First-principles data

According to r2SCAN meta-GGA, cubic Laves phase ScCo2 has a net magnetization of 0.72 μB per atom.
According to HSE06 hybrid DFT, BaV2O6·H2O (P212121) (on the r2SCAN structure) has a theoretical minimum direct band gap of 4.77 eV.
At the r²SCAN+rVV10 level, perovskite KCuF3 (I4/mcm, no. 140) shows a binding energy per atom relative to free atoms of 3.97 eV atom⁻¹.
When Y2SiO5 (C2/c) is measured, the refractive index is 1.8 (monoclinic C, single crystal). According to r²SCAN0, X2-Y2SiO5 (remark: of the electrons alone, at long wavelengths) has a refractive index n of 1.75 and a n_max − n_min of 0.0218.
Experiment gives YN (Fm-3m) a smallest direct gap of 1.45 eV (powder, optical absorption edge). According to G0W0 from r²SCAN, rock-salt YN (Fm-3m) (on the r2SCAN structure) has a theoretical minimum direct band gap of 1.61 eV.
In experiments on CuGaO2 (R-3m), the volume is 11.32 Å³/atom (diffraction). According to rVV10, 3R-CuGaO2 has a cell volume per atom of 11.6 Å^3/atom.
In the lab, SrCO3 (Pnma) shows a formation enthalpy of -2.5291 eV/atom (298 K). According to RPA, strontianite (SrCO3) (at the r2SCAN geometry) has a ΔE_f of -2.47 eV atom⁻¹.
In the lab, LiVO2 (R-3m) shows a = 2.841, c = 14.75 Å (layered). At the LAK level, layered LiVO2 shows a cell length a of 2.939 angstrom and a unit cell dimension c of 14.581 angstrom.
Experiment gives YAl3(BO3)4 (R32) an optical gap of 7.5 eV (ultraviolet transmission cutoff). At the HSEsol level, huntite-type YAl3(BO3)4 shows a theoretical electronic band gap of 7.36 eV.
Experiment gives Gd (P63/mmc) a = 3.63, c = 5.78 Å (hcp, 298 K). At the HSE06+D3 level, α-Gd shows a cell length a of 3.570 angstrom and a unit cell dimension c of 5.767 angstrom.
As measured, Cr5B3 (I4/mcm) has a formation enthalpy of -248.9 kJ/mol, or -0.3225 eV/atom (tetragonal, 298 K). According to BEEF-vdW, with its ensemble's spread, Cr5B3 (I4/mcm, no. 140) has a ΔE_f of -0.40 eV atom⁻¹.
As measured, CaBr2 (Pnnm) has a formation enthalpy of -674 kJ/mol (orthorhombic). According to SCAN, CaCl2-type CaBr2 (Pnnm, no. 58) has a ΔE_f of -2.27 eV atom⁻¹.
Experimentally, CsTmCdTe3 (Cmcm) has a band gap of 2.01 eV (orthorhombic). At the HISS level, CsTmCdTe3 (Cmcm) (on the r2SCAN+rVV10 structure) (remark: 4f levels left out) shows a theoretical electronic band gap of 2.46 eV.
When CrOCl (Pmmn) is measured, the formation enthalpy is -139 kcal/mol. According to r²SCAN+U+rVV10, CrOCl (Pmmn, no. 59) has a ΔE_f of -1.94 eV atom⁻¹.
As measured, Cu2ZnSnS4 (I-4) has a volume of 20.02 Å³/atom (293 K, diffraction). According to revPBE+D3, kesterite-type Cu2ZnSnS4 has a cell volume per atom of 19.3 Å^3/atom.
At the HSE06 hybrid DFT level, LiGdF4 (I41/a) shows a ΔE_f of -3.88 eV atom⁻¹.
Experiment gives LiCaAlF6 (P-31c) a = 5.007, c = 9.642 Å (diffraction). At the revPBE+D3 level, LiCaAlF6 (P-31c, no. 163) shows a cell length a of 5.066 angstrom and a unit cell dimension c of 9.706 angstrom.
At the revPBE level, ErPO4 (I41/amd, no. 141) (remark: the highest of several in any direction) shows a zone-centre longitudinal optic mode frequency of 1126 1/cm.
According to PBE0, RuIn3 (P42/mnm, no. 136) (at the r2SCAN geometry) has a theoretical electronic band gap of 1.15 eV.
According to HISS, Tl2BiP2S7 (C2/c) (on the r2SCAN+rVV10 structure) has a theoretical electronic band gap of 3.07 eV.
In experiments on TiRu (Pm-3m), a = 3.06 Å. At the HSE06 hybrid DFT level, CsCl-type TiRu shows a cell length a of 3.055 angstrom.
When Be3Al2Si6O18 (P6/mcc) is measured, a = 9.209, c = 9.19 Å (beryl). At the rVV10 level, Be3Al2Si6O18 (P6/mcc, no. 192) shows a cell length a of 9.322 angstrom and a unit cell dimension c of 9.275 angstrom.
Experiment gives BiI3 (R-3) an optical gap of 2.06 eV (the lowest bright exciton, at 50 K, by optical reflectance, on a single crystal). According to HSE06 hybrid DFT, rhombohedral BiI3 (R-3) (on the r2SCAN+rVV10 structure) has a theoretical electronic band gap of 3.08 eV.
According to B3LYP, Nb3Se5Cl7 (P21/m, no. 11) (remark: it relaxed far from the starting structure) has a ΔE_f of -1.17 eV atom⁻¹.